C₄H₁₂I₄N₂ (P1̄, triclinic) (at p = 3 GPa) was studied in r2SCAN+D3(BJ), where its cell volume per atom equals 12.4 Å^3/atom. Measurements on C4H12I4N2 (P-1) at ambient pressure find a volume of 14.74 Å³/atom (295 K, diffraction). C₄H₃P₃ (Pc, monoclinic) was studied in rVV10, where its CBM effective mass equals 0.90 m_e. ordered MgSn₀.₅Si₀.₅N₂ (I4̄2m, tetragonal) (+1% uniaxial deformation along [001]) was studied in LAK, where its cell volume per atom equals 12.2 Å^3/atom. Within PBEsol, AgAlFBr3 (P1) is found to have a CBM effective mass of 0.41 m_e. Ba4Ir4Ga2SiGe (I4mm) (on the lattice of Ca4Ir4Ga2SiGe) was studied in r2SCAN+SOC, where its mean density of states in a window of roughly ±0.4 eV centred on E_F equals 0.502 states/eV per atom. FeCuGa₂ (P4/mmm, tetragonal) (+2.4% strain along the [001] axis, no transverse cell relaxation) was studied in LDA (remark: doubtful: it relaxed to a cell whose proportions differ from the given one's by over 8%), where its magnetization M equals 0.20 μB/atom. chromium monoboride (CrB) (Cmcm, orthorhombic) (applied [001]–[100] shear of +3%) was studied in HSE06, where its calculated band gap equals 0.00 eV. Measurements on unstrained CrB (orthorhombic, Bf type, Cmcm) find a band gap of 0 eV (metallic, no gap). Within r2SCAN, PbMn₂F₆ (P3̄1m, trigonal) (FM) is found to have a magnetization M of 1.11 μB/atom. CuAg₇ (I4/mmm, tetragonal) was studied in PBEsol, where its formation energy equals 0.05 eV/atom. Within PET-MAD-S 1.6+D3(BJ) (machine-learned potential), ordered Sn₀.₇₅Ge₀.₂₅SSe (P2/m, monoclinic) is found to have a bulk modulus B of 37 GPa. Cu₂SnSeTe₂ (Cmc2₁, orthorhombic) (with the lattice vectors of Cu₂GeSeTe₂) was studied in r2SCAN, where its average nearest-neighbour interatomic distance equals 2.446 Å and its Sn-site bond length averaged over the 4 nearest neighbours equals 2.673 Å. Within HSE06, Y2Zn2In (P4/mbm) (remark: doubtful: it includes the strain energy of another functional's geometry) is found to have a formation energy of -0.51 eV/atom. hafnon (hafnium silicate) (+1% strain along the [001] axis, no transverse cell relaxation) was studied in HSE06 (remark: doubtful: two programs disagree under PBEsol), where its CBM effective mass equals 2.90 m_e. Within PBEsol, Pt₄NiCd (P4/mmm, tetragonal) is found to have a calculated band gap of 0.00 eV. BaNiSn2 (Cmcm) was studied in LDA, where its formation energy equals -0.57 eV/atom. Within LDA+U, YCrO3 (Pnma) (+1.6% uniaxial strain along [100]) (remark: not the ground state) is found to have a magnetization M of 0.60 μB/atom. Within SCAN+rVV10, BaB₂O₃F₂ (P31m, trigonal) (remark: doubtful) is found to have a hole effective mass (harmonic mean over directions) of 1.835 m_e. Within r2SCAN, corundum-type vanadium sesquioxide (+2% uniaxial deformation along [112̄0]) is found to have a cell volume per atom of 10.1 Å^3/atom. In the lab, unstrained V2O3 (R-3c) shows a volume of 9.86 Å³/atom (diffraction). Ag₂CdGeTe₃S (Cm, monoclinic) (Cm chemical order, 50% hetero-pairs) was studied in PET-OMat-S (machine-learned potential), where its cell volume per atom equals 30.6 Å^3/atom. CaAg₂SnTe₄ (I4̄2m, tetragonal) was studied in GW (G₀W₀@r2SCAN), where its calculated band gap equals 1.52 eV. Within SCAN, Mn₄CdGaC₂ (P6̄m2, hexagonal) (with the lattice vectors of Mn₄ZnGaC₂) is found to have a calculated band gap of 0.00 eV. dimorphite (As4S3) (Pnma) (-1% biaxial strain in the (001) plane) was studied in r2SCAN+D3(BJ), where its calculated band gap equals 2.13 eV. Within PBEsol, Hf₁₀Ga₆N (P3̄1m, trigonal) is found to have a lowest Γ-point phonon frequency excluding acoustic modes (imaginary reported as negative) of 35.07 cm^-1. Mg₃AuAg₂ (P4/mmm, tetragonal) was studied in M06-SX, where its mean density of states in a window of roughly ±0.2 eV centred on E_F equals 0.210 states/eV per atom. Within PBEsol, UAuSb₂ (P4/nmm, tetragonal) is found to have a magnetization M of 0.00 μB/atom. As measured, it has a saturation moment per atom of 0.2 μB (1.9 K, spontaneous magnetization). Within TASK, lead zirconate (PbZrO₃) (R3̄c, rhombohedral) is found to have a calculated direct gap E_g,dir of 4.172 eV. ScBN₂ (C2/m, monoclinic) was studied in SevenNet-0 (machine-learned potential) (remark: doubtful: it includes the strain energy of another functional's geometry), where its formation energy equals -1.18 eV/atom. calcium tellurite (CaTeO₃) (P2₁/c, monoclinic) was studied in evGW@r2SCAN, where its calculated band gap equals 5.60 eV. Nb₃Au₂ (I4/mmm, tetragonal) (+1.5% uniaxial deformation along [001]) was studied in AM05, where its mean density of states in a window of roughly ±0.2 eV centred on E_F equals 0.704 states/eV per atom. C₈H₁₀N₂O₃ (Cc, monoclinic) was studied in r2SCAN+D3(BJ), where its cell volume per atom equals 9.2 Å^3/atom. Measurements on it find a volume of 10.17 Å³/atom (223 K, diffraction). CdMnSe2 (Cm) was studied in PBEsol, where its magnetization M equals 0.00 μB/atom. Within PET-OMat-S (machine-learned potential), FeCoSi (P6₃/mmc, hexagonal) is found to have a Hill shear modulus of 56.16 GPa, a polycrystalline Young's modulus (Hill) of 152.4 GPa, an elastic constant C11 of 298.2 GPa, an elastic constant C12 of 154.8 GPa, an elastic constant C13 of 100.1 GPa and an elastic constant C33 of 295.5 GPa.